Within GLLB-SC, NaCl-type barium monoxide (+1.5% shear deformation between [001] and [110]) (remark: doubtful) is found to have an electron band mass of 0.53 m_e. Measurements on unstrained BaO (phase not stated) find an electron mass of 0.59 m_e (600 K, Hall mobility). Within LDA, SnSr4BaS6 (C2/m) is found to have a calculated bandgap energy of 1.60 eV. Within r2SCAN+rVV10, As2SeTe2 (R-3m) (at the lattice parameters of Sc2SeTe2) is found to have a single-crystal elastic constant C33 of 25.46 GPa, a single-crystal elastic constant C44 of 11.84 GPa and a ν (Hill average) of 0.212. MoRuSi (Pnma) was studied in r²SCAN, where its mean density of states in a window of roughly ±0.4 eV centred on EF equals 0.729 states/eV per atom. PdAg2O2 (Immm) ((010)-plane biaxial strain: -2%) was studied in PET-MAD-S 1.6 (machine-learned potential), where its E_strain equals 5.116 meV atom⁻¹ and its average in-plane stress (σxx + σyy)/2 (tensile > 0) equals -3.202 GPa. C3Cl3N3 (C2/c) was studied in HSE06+D3, where its volume per atom equals 18.2 A^3/atom. In the lab, C3Cl3N3 (Pmmn) shows a volume of 21.63 Å³/atom (diffraction). 1T-hafnium disulphide (P-3m1) was studied in r2SCAN+rVV10, where its volume per atom equals 22.2 A^3/atom. Ca2PN3 (Cmce) was studied in optPBE-vdW, where its volume per atom equals 12.8 A^3/atom. Within PET-OMat-S (machine-learned potential), Cu2ZnSiSSe3 (Cm) is found to have a VRH shear modulus G of 30.54 GPa, a VRH Young's modulus of 79.59 GPa, a ν (Hill average) of 0.303, a longitudinal sound velocity vl (polycrystalline) of 4.710 km s⁻¹, a polycrystalline transverse sound velocity of 2.504 km s⁻¹ and a Debye temperature from elastic constants of 302.6 K. Within LDA, C2N4O4S3 (C2/c) (under 3 GPa pressure) is found to have a volume per atom of 12.2 A^3/atom. Experiment gives C2N4O4S3 (C2/c) at ambient pressure a volume of 15.61 Å³/atom (293 K, diffraction). Within PET-OMat-S (machine-learned potential), Fe5Al3 (Cmmm) (+1.5% uniaxial strain along [001]) is found to have a volume per atom of 11.7 A^3/atom. α-germanium was studied in LDA (VWN), where its mean density of states in a window of roughly ±0.2 eV centred on EF equals 0.025 states/eV per atom. Within GGA-PBEsol, Ir2Ta (Fd-3m) is found to have a mean density of states in a window of roughly ±0.2 eV centred on EF of 1.177 states/eV per atom, a VRH shear modulus G of 142.2 GPa, a VRH Young's modulus of 371.9 GPa, a single-crystal elastic constant C11 of 462.0 GPa, a single-crystal elastic constant C12 of 252.2 GPa and a single-crystal elastic constant C44 of 174.3 GPa. Within MACE-MPA-0 (machine-learned potential), NiCuS2 (P63/mmc) (remark: without LO-TO splitting) is found to have an ω_max(Γ) of 412 1/cm. Within PET-OMat-S (machine-learned potential), Nb3B4 (Immm) (+3.6% uniaxial strain parallel to [100]) is found to have an E_strain of 18.68 meV atom⁻¹ and an axial stress under uniaxial loading (tensile positive) of 14.98 GPa. Within PBEsol+DMFT, Mn2PbCl6 (P-31m) (+2% uniaxial strain parallel to [0001]) is found to have a largest paramagnetic-state d-shell local moment at long times of 4.849 Bohr magnetons and a largest instantaneous d-shell magnetic moment of 4.864 Bohr magnetons. Mn2PtSc3 (P4/mmm) was studied in HSE06, where its single-crystal elastic constant C13 equals 57.11 GPa, its single-crystal elastic constant C33 equals 112.5 GPa, its single-crystal elastic constant C44 equals 52.41 GPa, its maximum local spin moment equals 4.347 Bohr magnetons, its ν (Hill average) equals 0.260 and its longitudinal sound velocity vl (polycrystalline) equals 4.832 km s⁻¹. MnN2Se2 (P-3m1) (-3% biaxial strain in the (0001) plane) was studied in GGA-PBEsol, where its mean density of states in a window of roughly ±0.2 eV centred on EF equals 0.261 states/eV per atom, its spin polarisation in the vicinity of the Fermi level equals -49.62 % and its maximum local spin moment equals 2.781 Bohr magnetons. AgCrHf2 (P4/mmm) was studied in r²SCAN, where its density ρ equals 11.98 g/cm³, its average nearest-neighbour interatomic distance equals 2.796 Å, its a equals 3.204 Å, its c-axis lattice parameter equals 6.975 Å and its average distance from the Hf site to its 13 nearest neighbors equals 2.982 Å. Within r²SCAN, rhenium triboride (R-3m) ((0001)-plane biaxial strain: +3%) is found to have a calculated bandgap energy of 0.00 eV. Within PBEsol+D3(BJ), CuRb2Cs3SbP (R3m) is found to have a calculated bandgap energy of 0.80 eV. Within PET-OMAD-S (machine-learned potential), CV2 (Pbcn) (+2% uniaxial strain along [100]) is found to have a volume per atom of 10.7 A^3/atom. Measurements on unstrained CV2 (Pbcn) find a volume of 10.99 Å³/atom (diffraction). TlKO (C2/m) (-2.4% uniaxial strain parallel to [010]) was studied in GGA-PBEsol, where its calculated bandgap energy equals 1.06 eV. Hf2InTe4 (P2/m) was studied in r²SCAN, where its volume per atom equals 33.9 A^3/atom. TiRuFeAl (F-43m) was studied in GGA-PBEsol, where its volume per atom equals 12.9 A^3/atom. Within r²SCAN, tetragonal yttrium dicarbide (I4/mmm) (+2% uniaxial strain parallel to [110]) is found to have an a of 3.705 Å, a c-axis lattice parameter of 6.181 Å, a density ρ of 4.423 g/cm³, an average nearest-neighbour interatomic distance of 1.677 Å, a shortest Y nearest-neighbour distance of 2.444 Å and a first-shell Y bond distance (max.) of 2.729 Å. In the lab, unstrained YC2 (CaC2 type, I4/mmm) shows a = 3.664, c = 6.169 Å (297 K, neutron diffraction) and a density of 4.528 g/cm³. Ti2Re2S3Te5 (P3m1) was studied in HSE06, where its calculated bandgap energy equals 0.00 eV. C14H12N2Se4 (P-1) (under 2 GPa pressure) was studied in r2SCAN+D3(BJ) (remark: doubtful), where its electron band mass equals 0.82 m_e. Within GGA-PBEsol, PdMn6Fe (Pmm2) is found to have a density ρ of 9.434 g/cm³, an average nearest-neighbour interatomic distance of 2.418 Å, an a of 2.505 Å, a cell parameter along the b axis of 7.996 Å, a c-axis lattice parameter of 4.323 Å and an average distance from the Mn site to its 12 nearest neighbors of 2.475 Å. Within HSE06, Ba3Sr3Pb2SbGe3 (C2) is found to have a mean density of states in a window of roughly ±0.4 eV centred on EF of 0.425 states/eV per atom. Within DSH, C2H5PO2 (P1) (at 4 GPa) is found to have a calculated minimum direct energy gap of 8.198 eV. Within GGA-PBEsol, Ag2CdSnTe4 (I-42m) (+1% uniaxial strain along [001]) is found to have a R(589 nm) of 30.51 %, a n at 589 nm of 3.234, an Im(ñ) at 589 nm of 0.830, a n at 193 nm of 1.204 and an Im(ñ) at 193 nm of 2.011.